silver arsenide Ag₃As (P6₃cm), Se_As defect, 1 out of 6; PET-OMat-S (machine-learned potential); substitution energy -0.16 eV
AsGa₃Sb₂ (Imm2), (010)-oriented surface, film 12.9 angstroms in thickness; PBE+D3(BJ); ionization energy 4.55 eV
Gd-Pt compound GdPt₃ (Pm-3m), (111)-oriented surface, film 11.8 angstroms in thickness; MACE-MPA-0 (machine-learned potential); surface energy 1.37 J/m²
NbSTe, sheet; PBE (remark: doubtful: the average over energy may be far from the value at the Fermi level itself, and can even change the other way); density of states within about 0.4 eV of the Fermi level 0.765 states/eV per atom
β-NOTa (P2₁/c); PBE0@PBE; calculated widest gap near the Fermi level 3.938 eV; calculated gap between filled and empty levels 3.938 eV; vs experiment: band gap 2.5 eV (approximate value)
gallium aluminum antimonide Ga₂Al₃Sb₅ (C2); PBEsol; shortest distance between two atoms 2.647 Å
Co-Al compound CoAl (R-3m), (10-10)-oriented surface, film 4.7 angstroms in thickness; PBE; work function 4.30 eV
Heusler Fe₂SnTi, Al_Sn defect, doped with 25% aluminum; r2SCAN; density of states within about 0.4 eV of the Fermi level 0.327 states/eV per atom
epsilon-OTi, (10-10)-oriented surface, film 15.6 angstroms in thickness; LDA; work function 3.91 eV; vs experiment: OTi (phase not stated): work function 4.7 eV (photoemission spectroscopy)
C₂FSc₃ (P-3m1), neutral V_Sc defect (6-fold site), calculated in a cell of 24 atoms; PBEsol (remark: doubtful: the moment doesn't fit the electron count, so bands are partly filled on this k-mesh); net spin moment of the cell 2.64 μB; largest spin moment on one atom 0.264 μB
Ba-In-Bi compound Ba₂InBi (Amm2), (010)-oriented surface, film 5.3 angstroms in thickness; PBE; work function 2.44 eV
MnP-type NiSi, (100)-oriented surface, film 5.1 angstroms in thickness; WC; work function 4.81 eV; vs experiment: NiSi (Pnma): work function 4.84 eV (approximate value)
CuLaOSe (P4/nmm), neutral V_Se defect, vs. pure elements, 32 atoms/cell; PET-OMat-S (machine-learned potential); formation energy 2.53 eV
Cu-Fe compound CuFe (R-3m); PBEsol; density of states within about 0.2 eV of the Fermi level 0.840 states/eV per atom; mean Fermi velocity 3.840 10⁵ m/s; spin polarisation near the Fermi level -47.30 %; largest spin moment on one atom 2.455 μB; vs experiment: Fe0.5Cu0.5 (alloy, Fm-3m): ordered moment 2.35 μB (for Fe, low-temperature saturation magnetization)
Y-Ni-Al compound YNiAl (P-62m), neutral Al_Ni defect (9-fold site), calculated in a cell of 27 atoms; PBEsol; density of states within about 0.4 eV of the Fermi level 0.685 states/eV per atom
indium gallium nitride InGaN₂ (Pmc2₁), (010)-oriented surface, film 5.8 angstroms in thickness; PBEsol; electron affinity 4.31 eV
PdNiSi2 (Pmmn), (010) surface, 9.9 Å film; r2SCAN; work function 4.79 eV
Li-Ag-In-Sn compound Li₄AgInSn₂ (R-3m), Zn_Ag defect, 1 out of 4; PBE; density of states within about 0.4 eV of the Fermi level 0.266 states/eV per atom
cadmium zinc sulfide CdZn₄S₅ (R3m); PBEsol; hole mass (harmonic mean over directions) 0.511 m_e; shear modulus (Hill average) 28.92 GPa; Young's modulus (Hill average) 76.73 GPa; elastic constant C11 112.7 GPa; elastic constant C12 56.45 GPa
lithium copper gallium sulfide LiCuGa₂S₄ (I-42m), neutral V_Ga defect, calculated in a cell of 32 atoms; PBEsol (remark: doubtful: the moment doesn't fit the electron count, so bands are partly filled on this k-mesh); net spin moment of the cell 0.554 μB; largest spin moment on one atom 0.046 μB
6R-I₂Pb, sheet, 2-layer stack; PBE+D3(BJ); cleavage energy 0.20 J/m²
W2Si3Ge (Amm2); PET-MAD-S 1.6 (machine-learned potential); lowest optical phonon at the zone centre (negative if imaginary) 153.4 cm⁻¹
lanthanum chloride LaCl₃, (0001) film, around 9 Å in thickness; PBE; lattice constant a 7.593 Å; mean distance to the nearest neighbour 2.813 Å; height between the outermost atoms 7.052 Å
Cu-In-Al compound Cu₂InAl₃ (Fmm2); PET-OMat-S (machine-learned potential); volume 16.2 Å³ per atom
Bi₅SbSeTe₈ (Cm), sheet, 2-layer stack; PBE+D3; ionization energy 4.91 eV
Na₃S₂SbSe₂ (Fmm2); r2SCAN; static dielectric constant 13.8
C₂GeSi (P-4m2), neutral Ge_Si defect, calculated in a cell of 32 atoms; PBE+D3(BJ); calculated widest gap near the Fermi level 1.562 eV; calculated gap between filled and empty levels 1.562 eV
calcium titanium oxide CaTi₂O₄ (Cmcm); TPSS; calculated band gap 0.00 eV
YPb2TaO6 (Amm2), (010) surface, 9.3 Å film; PBE; ionization energy 6.08 eV
HLiO (P4/nmm), sheet, 3-layer stack; PBEsol+D3(BJ); electron affinity 0.97 eV
zinc-blende AlP, neutral V_P defect, calculated in a cell of 54 atoms; HSE06; calculated widest gap near the Fermi level 1.413 eV; calculated gap between filled and empty levels 0.000 eV; net spin moment of the cell 1 μB; largest spin moment on one atom 0.043 μB; vs experiment: undoped AlP (F-43m): band gap 2.45 eV (300 K, indirect)
alpha-B₂Mo, (10-11)-oriented surface, film 4.1 angstroms in thickness; LDA; density of states within about 0.2 eV of the Fermi level 0.583 states/eV per atom